Calculated properties

We ran PET-OMat-S+D3(BJ) (machine-learned potential) on WSSe (P-3m1, No. 164) (+1.5% biaxial strain parallel to (0001)) and found that its energy relative to the unstrained cell is 6.472 meV/atom and its mean in-plane stress, positive in tension is 3.602 GPa. We ran r2SCAN meta-GGA on CdHfMoO6 (P312, No. 149) and found that its calculated smallest direct gap is 2.707 eV. When ScNbO4 (P-4m2, No. 115) (P = 20 GPa) is calculated with SevenNet-0 (machine-learned potential) (remark: doubtful), the volume is 10 Å³/atom. When CoNi2Si6 (I4/mmm, No. 139) is calculated with r2SCAN+rVV10, the volume is 13 Å³/atom. We ran AM05 on HgMnS2 (Cm, No. 8) and found that its volume is 23 Å³/atom. When KTlAl2H8 (Cmmm) is calculated with DFT (PBEsol), the formation energy is 0.0 eV/atom. We ran r2SCAN+D3(BJ) on ZrSe2 (I41/amd, No. 141) and found that its shear modulus (Hill average) is 33.66 GPa, its Young's modulus (Hill average) is 82.65 GPa, its energy relative to the P21/c structure is 60.92 meV/atom, its Poisson's ratio (Hill average) is 0.228 and its longitudinal speed of sound in a polycrystal is 4.262 km/s. We ran DFT (PBE) on LaFeSb3 (Pbcm, No. 57) and found that its lattice constant a is 13.19 Å, its lattice constant b is 6.145 Å and its lattice constant c is 6.101 Å. We ran SevenNet-0 (machine-learned potential) on tetragonal BaTiO3 (P4mm, No. 99) and found that its energy relative to the Amm2 structure is 1.12 meV/atom. We ran DFT-LDA on A15 Ta3Ge (Pm-3n, No. 223) and found that its volume is 16 Å³/atom. We ran DFT (PBE) on Pb2TiSnO6 (Pmm2, No. 25) (uniaxially strained by -0.5% along [100]) and found that its electron effective mass is 0.63 m_e. We ran optB88-vdW on TaN (P63/mmc, No. 194) (-1.5% biaxial strain parallel to (0001)) (remark: without LO-TO splitting) and found that its highest zone-center phonon is 552 cm-1. We ran DFT-LDA on a 2D slab of NbSe2 (-1.5% in-plane biaxial strain) and found that its lowest optical phonon at the zone centre (negative if imaginary) is 129.9 cm⁻¹. When tetragonal La2CoO4 (I4/mmm, No. 139) is calculated with DFT (PBEsol), the formation energy is -2.7 eV/atom. We ran TPSS on Y2ScInN4 (Pmmm, No. 47) (+2.25% [100]/[010] shear strain) and found that its electron effective mass is 0.20 m_e. We ran DFT (PBE) on CdTe (P63/mmc) and found that its volume is 29 Å³/atom. When CdTe (F-43m) is measured, the volume is 34.01 Å³/atom (diffraction). When Rb4ZrSe4 (P-43m, No. 215) (+2% biaxial strain parallel to (110)) is calculated with DFT (PBE), the electron effective mass is 0.46 m_e. When Zr7NiSi8 (Pm, No. 6) is calculated with MACE-MPA-0 (machine-learned potential), the lowest optical phonon at the zone centre (negative if imaginary) is 65.27 cm⁻¹. We ran PBE+U on KTl2Mn2F7 (I4/mmm) and found that its magnetic moment is 0.0 μB/atom. When HfSSe (P3m1, No. 156) (+1.5% [0001]/[1-100] shear strain) is calculated with PBE+D3(BJ), the energy relative to the unstrained cell is 0.205 meV/atom and the shear stress is 0.182 GPa. When 1T-HfSe2 (+2% biaxial strain parallel to (0001)) is calculated with HSE06@PBE, the calculated band gap is 1.1 eV. In the lab, unstrained HfSe2 (CdI2 type, P-3m1) shows a band gap of 1.13 eV (indirect, optical absorption). When Sn2WMoS8 (Pmm2, No. 25) (uniaxially strained by +1.5% along [100]) is calculated with PBE+D3(BJ), the lattice constant a is 3.417 Å, the lattice constant b is 10.61 Å, the lattice constant c is 6.531 Å, the density is 5.427 g/cm³, the mean distance to the nearest neighbour is 2.436 Å and the shortest distance from Mo to its first shell of neighbours is 2.354 Å. When Fe2Co4InSi (R-3m, No. 166) is calculated with DFT (PBEsol), the volume is 12 Å³/atom. When Al2BN3 (P63mc, No. 186) is calculated with r2SCAN meta-GGA, the calculated band gap is 5.0 eV. When Al2PSb (P-4m2) (+3.6% shear strain between [110] and [001]) is calculated with PBE+D3(BJ), the energy relative to the unstrained cell is 4.552 meV/atom and the shear stress is 1.670 GPa. We ran PET-MAD-S 1.6 (machine-learned potential) on In4GaAlN6 (Cm, No. 8) (uniaxially strained by -1.2% along [100]) and found that its volume is 14 Å³/atom. We ran DFT (PBEsol) on Ga2NAs (P3m1, No. 156) and found that its formation energy is -0.1 eV/atom. When Mg4Zn3O7 (R-3m) (+1.5% uniaxial strain along [0001]) is calculated with DFT-LDA, the hole mass (harmonic mean over directions) is 1.170 m_e. We ran DFT (PBEsol) on Ti3Co3GeSi2 (P-62m, No. 189) (P = 12 GPa) and found that its calculated band gap is 0.0 eV. When AsSb (R3m, No. 160) is calculated with r2SCAN meta-GGA, the volume is 26 Å³/atom. As measured, AsSb (R-3m) has a volume of 25.35 Å³/atom (diffraction). We ran PET-MAD-S 1.6 (machine-learned potential) on ScYGaN3 (C2/c) (remark: without LO-TO splitting) and found that its highest zone-center phonon is 650 cm-1. We ran r2SCAN+D3(BJ) on KNaF2 (R-3m) and found that its volume is 15 Å³/atom.